Simulation summary

Compound, Space group, System, Theory, Remark, Highest-frequency Γ mode without LO–TO splitting [cm-1], experimental value
Pd2Sn, P63/mmc, -, PET-OMat-S (machine-learned potential), without LO-TO splitting, 197, -
Mo5Al2, R-3m, -, EAM (force field), without LO-TO splitting, 280, -
MnNiZn6, Fm-3m, -, MACE-MPA-0 (machine-learned potential), not the ground state; without LO-TO splitting, 222, -
Ni2InBi, P4mm, -, PET-OMat-S (machine-learned potential), without LO-TO splitting, 190, -
SnSSe, P6_3mc, "(0001) biaxial strain, ε = +3%", LDA, without LO-TO splitting, 299, -
Hf2Pt3Ru3, Pmmm, -, MACE-MPA-0 (machine-learned potential), without LO-TO splitting, 174, -
C2H12F6N2Si, C2/c, -, rVV10, without LO-TO splitting, 3280, -
LiNaSO4, I-4, -, MACE-MPA-0 (machine-learned potential), without LO-TO splitting, 1034, -
AgAlTe2, Pna2_1, -, GGA-PBEsol, without LO-TO splitting, 321, -
MgNi2Al, P4/mmm, -, vdW-DF-cx, without LO-TO splitting, 325, -
CoNi4Pd3, Cmmm, -, EAM (force field), without LO-TO splitting, 266, -
gray As, -, -, LDA, without LO-TO splitting, 237, "highest zone-centre phonon = 257 cm⁻¹ (A1g mode, crystalline arsenic, Raman)"
BaSrGeS4, P2_1/m, -, MACE-MPA-0 (machine-learned potential), without LO-TO splitting, 379, -
Nb2MoSi2, P4/mbm, -, HSE, without LO-TO splitting, 478, -
SnZnSe2, P3m1, -, PET-OMAD-S+D3(BJ) (machine-learned potential), without LO-TO splitting, 272, -
FeNi4Zn3, P4/mmm, -, SevenNet-l3i5 (machine-learned potential), without LO-TO splitting, 261, -
NaIF6, R-3m, -, PET-MAD-S 1.6 (machine-learned potential), without LO-TO splitting, 581, -
MgCd3Zn2S6, P3m1, -, PET-OMAD-S+D3(BJ) (machine-learned potential), without LO-TO splitting, 403, -
Ba2TlVO6, R-3, -, GGA-PBEsol, without LO-TO splitting, 734, -
SnCu2SbBi2, Cm, -, PET-MAD-S 1.6 (machine-learned potential), without LO-TO splitting, 168, -
Fe2CoPtNi2, P4mm, -, GGA-PBEsol, without LO-TO splitting, 285, -
4H-Ge, P6_3/mmc, shear strain of +1.5% between the [0001] and [11-20] directions, r²SCAN, without LO-TO splitting, 297, unstrained Ge (Fd-3m): highest zone-centre phonon = 301 cm⁻¹ (Raman spectroscopy)
SnF4, C2/c, -, PET-OMat-S+D3(BJ) (machine-learned potential), without LO-TO splitting, 504, -
In2Ga2Al2AsN5, C2, -, PET-MAD-S 1.6 (machine-learned potential), without LO-TO splitting, 681, -